{"formula": "LiGaS2", "sg": "P-3m1", "case": "(10-10) surface, 12.2 Å film", "xc": "PW91", "calculated minimum direct energy gap [eV]": 1.590, "experiment": "bulk LiGaS2 (orthorhombic Pna21): band gap = 4.15 eV (single crystal, optical absorption)"}
{"formula": "MgGeN2", "sg": "No. 166", "case": "(11-20) surface, 7.4 Å thick film", "xc": "GGA-PBE", "E_vac − E_CBM [eV]": 3.94}
{"formula": "Mg3Cu3As4", "sg": "P-43m", "case": "neutral Mg-on-Cu antisite, 40-atom cell", "xc": "LDA", "electronic density of states near the Fermi level (within about 0.4 eV) [states/eV per atom]": 0.422}
{"formula": "CuInTe2", "sg": "No. 156", "xc": "GGA-PBE", "E_f [eV atom⁻¹]": -0.22, "experiment": "CuInTe2 (I-42d): formation enthalpy = -107.1 kJ/mol"}
{"formula": "VFeBi", "sg": "No. 216", "xc": "SevenNet-l3i5 (machine-learned potential)", "average volume per atom [Å³ per atom]": 17.3}
{"formula": "CuIn2S4", "sg": "No. 141", "xc": "GGA-PBEsol", "remark": "doubtful", "electronic density of states near the Fermi level (within about 0.4 eV) [states/eV per atom]": 0.527}
{"formula": "Hf4TiCN4", "sg": "No. 8", "case": "neutral N monovacancy (V_N) (site 1 of 4), 30-atom cell, μ_i = μ_i(pure element)", "xc": "MACE-MPA-0 (machine-learned potential)", "formation energy [eV]": 3.26}
{"formula": "MoP", "sg": "No. 194", "case": "(10-10) surface, 8.3 Å thick film", "xc": "GGA-PBE", "electronic density of states near the Fermi level (within about 0.2 eV) [states/eV per atom]": 0.646}
{"formula": "MgZnGe2O6", "sg": "No. 8", "xc": "rigid-ion Morse (force field)", "G_VRH [GPa]": 55.56, "Young's modulus (Voigt–Reuss–Hill average) [GPa]": 146.4, "Γ-point frequency of the computational cell's topmost phonon branch [cm^-1]": 925.0, "Poisson's ratio ν_H in the Hill approximation": 0.318, "longitudinal sound speed in the polycrystalline material [km s⁻¹]": 6.409, "polycrystalline shear wave velocity [km s⁻¹]": 3.313}
{"formula": "NaHS", "case": "film, in (100) orientation,, thickness ≈ 11 Å, indices referred to the ordered cell, K substituted for the outermost Na", "xc": "HSE06@PBE", "ionisation energy [eV]": 4.80}
{"formula": "Mg2Zn2SiGeO8", "sg": "No. 44", "xc": "rigid-ion Morse (force field)", "bulk elastic modulus [GPa]": 180}
{"formula": "Al8P4SbAs3", "sg": "No. 160", "xc": "GGA-PBEsol", "E_f [eV atom⁻¹]": -0.43}
{"formula": "MoReSe4", "sg": "No. 8", "xc": "LDA", "electronic density of states near the Fermi level (within about 0.2 eV) [states/eV per atom]": 0.409}
{"formula": "Hf4ZrTi3S16", "sg": "P-3m1", "case": "neutral Li interstitial, 24-atom cell", "xc": "HSE06", "calculated maximum gap around the Fermi energy [eV]": 0.954, "calculated HOMO-LUMO energy gap ΔE_HL [eV]": 0.000}
{"formula": "CuAlAsBr", "sg": "No. 24", "case": "with -1.6% equibiaxial strain parallel to (001) in the ordered crystal's frame", "xc": "GGA-PBE", "a [angstrom]": 5.813, "cell length b [angstrom]": 6.010, "cell length c [angstrom]": 11.59}
{"formula": "Cd2MgS3", "sg": "P3m1", "case": "(11-20) surface, 8.2 Å film", "xc": "HSE06@PBE", "E_vac − E_CBM [eV]": 3.75}
{"formula": "Cd6S5Se", "sg": "Cm", "case": "In substituting for Cd (site 1 of 6), 1 in 18", "xc": "r²SCAN", "a [angstrom]": 15.56, "cell length b [angstrom]": 4.202, "cell length c [angstrom]": 10.01, "mean dopant-site bond length (CN = 4) [angstrom]": 2.603, "volume change per atom [%]": 0.979}
{"formula": "MoReS4", "sg": "C2/m", "case": "sheet, 1 layer", "xc": "PBE+D3(BJ)", "cleavage energy [J m⁻²]": 0.59}
{"formula": "Rh2Sn", "sg": "Pnma", "case": "Al substituting for Sn, 1 in 8", "xc": "GGA-PBEsol", "ΔE_sub [eV]": -0.75}
{"formula": "Lu2AlGaB8", "sg": "No. 38", "case": "neutral B monovacancy (V_B) (site 1 of 5), 24-atom cell, μ_i = μ_i(pure element)", "xc": "GGA-PBEsol", "formation energy [eV]": 2.35}
{"formula": "LiF", "sg": "No. 225", "case": "substitutional Ag impurity at the Li site (Ag_Li), 1 of 16 replaced", "xc": "revPBE+D3(BJ)", "remark": "doubtful: it includes the strain energy of another functional's geometry", "ΔE_sub [eV]": 5.90}
{"formula": "CdZn3S2Se2", "sg": "No. 156", "xc": "GGA-PBE", "frequency of the lowest Γ-point optical mode (negative values denote imaginary frequencies) [cm^-1]": 35.51}
{"formula": "wurtzite AlN", "sg": "P63mc", "case": "(11-20) surface, 9.4 Å film", "xc": "HSE03", "calculated band gap E_g [eV]": 3.95, "experiment": "bulk AlN (wurtzite, P63mc): band gap = 6.2 eV (298 K)"}
{"formula": "ScBiSb2Se6", "case": "sheet", "xc": "HSE06", "calculated maximum gap around the Fermi energy [eV]": 1.401, "calculated HOMO-LUMO energy gap ΔE_HL [eV]": 1.401}
{"formula": "ordered Sn0.2Si0.8C", "sg": "No. 119", "case": "substitutional Bi impurity at the Sn site (Bi_Sn), 1 of 5 replaced", "xc": "PBEsol+D3", "calculated maximum gap around the Fermi energy [eV]": 1.028, "calculated HOMO-LUMO energy gap ΔE_HL [eV]": 0.000}
{"formula": "Na2Cd3S4", "sg": "P-43m", "case": "neutral Na interstitial, 36-atom cell, from the pure elements", "xc": "GGA-PBEsol", "formation energy [eV]": -0.31}
{"formula": "ordered Hf0.5Ti0.5O2", "sg": "No. 26", "case": "substitutional In impurity at the Ti site (In_Ti), 1 of 4 replaced", "xc": "vdW-DF", "remark": "doubtful: it includes the strain energy of another functional's geometry", "ΔE_sub [eV]": 7.28}
{"formula": "PdIn2", "sg": "No. 139", "case": "(0 1 0) surface, 5.5 Å thick film", "xc": "r²SCAN", "mean nearest-neighbour distance [angstrom]": 2.865, "slab thickness d between the centres of the outermost atoms [angstrom]": 3.919, "closest atom–atom distance [angstrom]": 2.787}
{"formula": "InAl2N3", "sg": "No. 156", "case": "(11-20) surface, 9.8 Å thick film", "xc": "PET-OMat-S+D3(BJ) (machine-learned potential)", "surface formation energy [J m⁻²]": 1.89}
{"formula": "YScAl2N4", "sg": "No. 65", "xc": "MACE-MPA-0 (machine-learned potential)", "remark": "doubtful: the cell and its end members may not have kept one structure", "mixing energy relative to YSc3N4 and YAl3N4 in the Cmmm structure [meV per atom]": 178.4}
{"formula": "ordered Mg0.5Cd0.5S", "sg": "No. 156", "case": "substitutional P impurity at the S site (P_S) (next to 1 Cd and 3 Mg), 1 of 18 replaced", "xc": "GGA-PBEsol", "remark": "doubtful: this method may have relaxed the cell to another structure than the given one", "calculated maximum gap around the Fermi energy [eV]": 1.687, "calculated HOMO-LUMO energy gap ΔE_HL [eV]": 0.000}
{"formula": "chalcopyrite MgSiAs2", "case": "(1 1 0) surface, 10.5 Å thick film", "xc": "LDA", "ionisation energy [eV]": 5.38}